Computed values

formula; symmetry; case; method; remark; result; experiment
rhombohedral YTlO3; R32; -; MACE-MPA-0 (machine-learned potential); -; "GH 37.01 GPa; Young's modulus (Voigt–Reuss–Hill average) 101.2 GPa; elastic tensor component C11 211.2 GPa; elastic tensor component C12 126.3 GPa; elastic tensor component C13 93.17 GPa; elastic tensor component C33 142.7 GPa"; -
orthorhombic Ta2O5; Pmmn; +2.25% (001) biaxial strain; GLLB-SC; -; electron effective mass m* 0.57 m_0; -
zinc-blende ZnS; -; -; revTPSS; doubtful: it includes the strain energy of another functional's geometry; total-energy difference E − E_P63mc -0.50 meV per atom; -
cubic SrZrO3; Pm-3m; -; SevenNet-l3i5+D3(BJ) (machine-learned potential); -; V/N 15 Å3/atom; SrZrO3 (Pnma): volume = 13.79 Å³/atom (diffraction)
trigonal GeSSe; P3m1; -; PBE+D3(BJ); -; heat of formation -0.2 eV per atom; -
orthorhombic CoVRhO4; Imma; -; PBE+U; -; heat of formation -1.7 eV per atom; -
monoclinic SnGe3Se4; Pm; -0.75% (001) biaxial strain; HSE06@PBE; -; computed electronic band gap 0.8 eV; -
hexagonal LaPd5; P6/mmm; -; GGA-PBEsol; -; near-Fermi-level density of states (DOS, window half-width ≈ 0.2 eV) 0.883 states/eV per atom; -
cubic TiVC2; Fd-3m; -; GGA-PBEsol; -; V/N 9 Å3/atom; -
trigonal Mg2CdZn3O6; P3m1; -2.4% (11-20) biaxial strain; HSE03; -; computed electronic band gap 2.9 eV; -
orthorhombic Co3Ni2Cu3Al8; Pmm2; -; GGA-PBEsol; -; total magnetic moment per atom 0.0 μB/atom; -
tetragonal Ba3GeSe4; P4/mmm; lattice fixed to that of Pb3GeSe4; r²SCAN; -; "mean nearest-neighbour distance 2.928 Å; Ba-site bond length averaged over the 6 nearest neighbours 3.057 Å"; -
W2S3Se; -; 2D form; vdW-DF-cx; doubtful; ionization energy 5.4 eV; -
monoclinic Nb2AsP; Cm; -; r²SCAN; -; near-Fermi-level density of states (DOS, window half-width ≈ 0.4 eV) 0.253 states/eV per atom; -
tetragonal Ni5Zn4Ga; P4/m; -1.2% strain applied along the [001] axis; r²SCAN; -; "near-Fermi-level density of states (DOS, window half-width ≈ 0.2 eV) 0.454 states/eV per atom; strain energy Es 0.384 meV per atom; stress along the uniaxial loading direction (positive for tension) -1.308 GPa"; -
c-BN; -; uniaxial ε_[111] = +3%, ε⊥ = 0; GW (G0W0@LDA); -; computed smallest direct gap 10.06 eV; BN (hexagonal (layered), P63/mmc): smallest direct gap = 6.42 eV (film, 300 K, photocurrent excitation spectroscopy)